DFT results

Within SCAN, AlB2-type HfB2 in P6/mmm is found to have an energy of formation of -1.0 eV per atom. Measurements on it find a formation enthalpy of -80 kcal/mol, or -1.16 eV/atom (298 K). zinc-blende ZnSe in F-43m was studied in GLLB-SC, where its mean electron mass equals 0.12 electron masses. As measured, ZnSe (F-43m) has an electron mass of 0.16 m_e (zone-centre band edge, estimated for 0 K). Within LAK, YZnPb in F-43m (remark: doubtful: it includes the strain energy of another functional's geometry) is found to have an energy of formation of -0.2 eV per atom. rock-salt NaBr in Fm-3m was studied in DFT (PBE), where its volume equals 28 Å³ per atom. As measured, it has a volume of 26.64 Å³/atom (diffraction).